Computed values

FeCo5Ga4 (space group R-3m) | r²SCAN | volume: 11.6 Å³ per atom
SbSc₅Te₄ (space group No. 166) | r2SCAN+rVV10 | volume: 25.3 Å³ per atom
Cu2MnTe3 (space group Fdd2) | r²SCAN | volume: 26.7 Å³ per atom
CaO₂ (space group No. 139) | r²SCAN | volume: 12.0 Å³ per atom
S₃Sc₂ (space group No. 70) | r²SCAN | volume: 21.4 Å³ per atom
GaNiSc₂Si₅ (space group No. 38) | r²SCAN | volume: 16.2 Å³ per atom
beta-MoSi₂ (space group No. 180) | r²SCAN | volume: 13.3 Å³ per atom [experiment: MoSi2 (I4/mmm): volume 13.42 Å³/atom (diffraction)]
reedmergnerite (BNaO₈Si₃) | r²SCAN | volume: 11.3 Å³ per atom [experiment: volume 11.30 Å³/atom (diffraction)]
delafossite CuScO2 (space group R-3m) | HSE | volume: 12.8 Å³ per atom [experiment: volume 12.75 Å³/atom (diffraction)]
Mg₃OsSc₂ (space group No. 123) | r²SCAN | volume: 21.0 Å³ per atom
PdCd2Ga (space group P63/mmc) | r²SCAN | volume: 18.5 Å³ per atom
Ge₃Sc₂Y₃ (space group No. 193) | r²SCAN | volume: 23.0 Å³ per atom
BiZr (space group No. 63) | r²SCAN | volume: 25.4 Å³ per atom [experiment: volume 24.80 Å³/atom (293 K, diffraction)]
HoIn₅Ni (space group No. 123) | r2SCAN+rVV10 | volume: 21.7 Å³ per atom
FeNi₇ (space group No. 123) | r²SCAN | volume: 10.7 Å³ per atom
2H-CuAlO2 (space group P63/mmc) | r²SCAN | volume: 9.9 Å³ per atom [experiment: volume 9.99 Å³/atom (diffraction)]
LiMg3Cu8 (space group R3m) | r²SCAN | volume: 13.9 Å³ per atom
Ag₁₀O₁₃Si₄ (space group No. 2) | r2SCAN+D4 | volume: 13.4 Å³ per atom [experiment: volume 13.58 Å³/atom (diffraction)]
ordered Hg₀.₂₅Zn₀.₇₅Te (space group No. 31) | r2SCAN+rVV10 | volume: 29.6 Å³ per atom
CuNb₂O₆ (space group No. 60) | r2SCAN+U | volume: 11.3 Å³ per atom [experiment: volume 11.26 Å³/atom (diffraction)]
Lu₃Sb₂Se (space group No. 164) | r²SCAN | volume: 26.0 Å³ per atom
LuZn3GaO6 (space group R3m) | r²SCAN | volume: 11.9 Å³ per atom
O₆RaSb₂ (space group No. 63) | r²SCAN | volume: 13.8 Å³ per atom
sulvanite Cu₃NbS₄ | HSEsol | volume: 20.5 Å³ per atom [experiment: volume 20.80 Å³/atom (294 K, diffraction)]